Simulation summary

HSE12s run on tetragonal Ag1 La5 (No. 123) finished: near-Fermi-level density of states (DOS, window half-width ≈ 0.2 eV) = 1.450 states/eV per atom
HSE06 run on monoclinic Hf1 K2 Li2 Se4 (No. 12) (remark: without LO-TO splitting) finished: maximum zone-center phonon frequency (no LO-TO splitting) = 426 cm-1
PBEsol run on trigonal Bi1 Cs1 F6 K1 (No. 156) finished: lowest optical-branch frequency at the BZ center (negative for an imaginary mode) = -32.16 cm-1
rVV10 run on CuAuC8N6 (Cm) (remark: doubtful: it relaxed to a cell whose proportions differ from the given one's by over 8%) finished: electron band mass = 7.70 m0
HSE06 run on LaRhCo2 (R-3m) finished: net magnetic moment μ = 1.03 μB/atom
PBEsol run on trigonal Cl2 H1 K3 (No. 164), +1.5% strain along [11-20], no Poisson relaxation (remark: without LO-TO splitting) finished: maximum zone-center phonon frequency (no LO-TO splitting) = 602 cm-1
r2SCAN run on monoclinic Cs5 F2 H3 (No. 12), +1.2% isotropic strain within the (001) plane finished: energy relative to the unstrained structure = 0.751 meV atom⁻¹, average in-plane stress (σxx + σyy)/2 (tensile > 0) = 0.331 GPa
r2SCAN+SOC run on tetragonal Cu2 Hf1 Zr3 (No. 99) finished: formation energy per atom = -0.14 eV atom⁻¹
PET-MAD-S 1.6 (machine-learned potential) run on orthorhombic Mg2 S3 Se1 Sn2 (No. 25) (remark: without LO-TO splitting) finished: maximum zone-center phonon frequency (no LO-TO splitting) = 350 cm-1
LDA run on rhombohedral C1 Ge1 Pt2 Ti2 (No. 160) finished: formation energy per atom = -0.15 eV atom⁻¹
r2SCAN run on cubic K1 Sb1 Sr1 (No. 216) finished: mean atomic volume = 42.9 A^3/atom
HSE06 run on hexagonal Ag1 Bi1 Cu1 (No. 186), in the CuInBi lattice finished: computed band gap = 0.00 eV
SCAN run on trigonal Al1 As2 Ga1 (No. 156), +1.5% isotropic strain within the (0001) plane finished: energy relative to the unstrained structure = 5.443 meV atom⁻¹, average in-plane stress (σxx + σyy)/2 (tensile > 0) = 2.535 GPa
GFN1-xTB (tight binding) run on tetragonal Al2 As5 Ga2 In1 (No. 119) finished: lowest optical-branch frequency at the BZ center (negative for an imaginary mode) = 28.10 cm-1
MACE-MPA-0 (machine-learned potential) run on Sc2HfNbGe2 (P-4m2) finished: mean atomic volume = 19.7 A^3/atom
PBEsol run on monoclinic Ge1 Pb5 Sn2 (No. 6), +3% isotropic strain within the (001) plane finished: near-Fermi-level density of states (DOS, window half-width ≈ 0.2 eV) = 0.257 states/eV per atom, average in-plane stress (σxx + σyy)/2 (tensile > 0) = 1.618 GPa
PBEsol run on tetragonal Br5 Cs2 O1 Ta1 (No. 107) finished: average electronic part of the relative permittivity = 3.439, long-wavelength refractive index n∞ averaged over polarisation directions = 1.854, optical anisotropy Δn (ne − no) = -0.131
PBEsol0 run on orthorhombic Al1 O8 Sc1 Ta2 (No. 65) finished: computed band gap = 4.70 eV
PET-MAD-S 1.6 (machine-learned potential) run on monoclinic As1 F6 Li1 (No. 12) (remark: without LO-TO splitting) finished: maximum zone-center phonon frequency (no LO-TO splitting) = 678 cm-1 [lab value: As1 F6 Li1 (R-3): highest zone-centre phonon 712 cm⁻¹ (powder, infrared absorption)]
r2SCAN run on tetragonal Ba1 O4 Pb3 (No. 107), +1.5% uniaxial strain parallel to [100] (remark: without LO-TO splitting) finished: maximum zone-center phonon frequency (no LO-TO splitting) = 459 cm-1
LDA run on rhombohedral S1 Sn4 Te3 (No. 166) finished: lowest optical-branch frequency at the BZ center (negative for an imaginary mode) = -45.85 cm-1
PET-OMat-S (machine-learned potential) run on chalcopyrite CdGeP2 (I-42d), -0.5% uniaxial strain along [001] finished: lowest optical-branch frequency at the BZ center (negative for an imaginary mode) = 62.41 cm-1
MACE-MPA-0 (machine-learned potential) run on TaWNi (Ima2) finished: formation energy per atom = -0.11 eV atom⁻¹
PBEsol run on monoclinic Ag2 S1 Se3 Si1 Zn1 (No. 8), -1.6% isotropic strain within the (100) plane finished: computed direct gap Eg,dir = 0.619 eV